{"compound": "α-Al2O3", "space_group": "R-3c", "system": "C on Al's site next to Zr on Al's site, charge +2, C3 symmetry, local vibrational mode: the highest of 2, 2-fold degenerate", "method": "HSE06 at r2SCAN's lattice", "remark": "its lab check passed, but had no case like this", "harmonic wavenumber [cm-1]": 1448}
{"compound": "L12 Al3Lu", "method": "r2SCAN meta-GGA", "lattice constant a [Å]": 4.1599, "lab value": "a = 4.186 Å"}
{"compound": "two-atom system of uncharged Ne and Nb in free space", "system": "lowest potential curve found, separated-atom asymptote set to zero", "method": "scalar-relativistic PBE0", "remark": "not checked against measurements", "interaction energy (0.2 Å apart) [eV]": 7805.9, "interaction energy (0.25 Å apart) [eV]": 4871.2, "interaction energy (0.3 Å apart) [eV]": 3177.3, "interaction energy (0.35 Å apart) [eV]": 2164.7, "interaction energy (0.4 Å apart) [eV]": 1536.3, "interaction energy (0.45 Å apart) [eV]": 1127.1}
{"compound": "diamond cubic Si", "space_group": "Fd-3m", "system": "Mg on Si's site, in its lowest form at each charge", "method": "r2SCAN meta-GGA", "relaxation volume (charge -1, Fermi level at the valence band top) [Å³]": 11.0, "relaxation volume (charge -1, Fermi level at the conduction band bottom) [Å³]": 13.9, "slope of the formation energy with tensile biaxial strain in the (001) plane (charge -1, Fermi level at the valence band top) [meV/%]": -84, "slope of the formation energy with tensile strain under uniaxial stress along [110] (charge -1, Fermi level at the valence band top, minimum over orientations) [meV/%]": -64, "slope of the formation energy with tensile strain under uniaxial stress along [110] (charge -1, Fermi level at the valence band top, maximum over orientations) [meV/%]": -15}
{"compound": "clean molybdenum (110) surface", "system": "pentanenitrile adsorbed, at a gas pressure of 10 Pa, in a 1.12 nm² simulation cell", "method": "transition-state theory on optB88-vdW//r2SCAN+rVV10", "remark": "not checked against measurements", "log10 of the equilibrium fractional coverage by the intact molecule, ignoring reactions (250 °C)": 0.0}
{"compound": "wurtzite AlN with Ga on 8.33% of the cation sites and Gd on 8.33% of the cation sites", "system": "stress-free, one quasi-random Al40Ga4Gd4N48 cell, single domain", "method": "DFT (PBEsol)", "remark": "not checked against measurements", "elastic constant C11 [GPa]": 326, "elastic constant C12 [GPa]": 133, "elastic constant C13 [GPa]": 111, "elastic constant C33 [GPa]": 313, "elastic constant C44 [GPa]": 91}
{"compound": "amorphous ternary oxide containing indium and zinc in a mole ratio of 1 to 2", "system": "O atom (bonded to 2 In and 2 Zn; 3.01 Å from the defect) at an O vacancy holding two H (charge +2; as one H on metal and a hydroxyl; the missing O was bonded to 2 In and 2 Zn; nearest metals Zn at 1.9 Å, In at 2.0 Å, In at 2.3 Å, Zn at 3.0 Å and Zn at 3.5 Å)", "method": "LAK on r2SCAN geometries", "remark": "such values missed their lab check; a learned potential made the glass", "quadrupole coupling C_Q of ¹⁷O [MHz]": 2.47}
{"compound": "amorphous mixed oxide of indium, gallium and zinc in the atomic proportions 1:1:2", "system": "Zn atom (bonded to 5 O; to 4 O without the defect; 3.93 Å from the defect) at interstitial H (charge -1; as a hydroxyl; nearest metals Zn at 2.3 Å, Zn at 2.5 Å, Zn at 2.6 Å, In at 2.9 Å and Zn at 2.9 Å)", "method": "HSE06 on r2SCAN geometries", "remark": "such values missed their lab check; a learned potential made the glass; it may ionize in a larger cell; metals trap two of the electrons, and in HSE06 such forms are almost never as stable as charge +1; includes a lasting rearrangement of the glass", "quadrupole coupling C_Q of ⁶⁷Zn [MHz]": -16.5}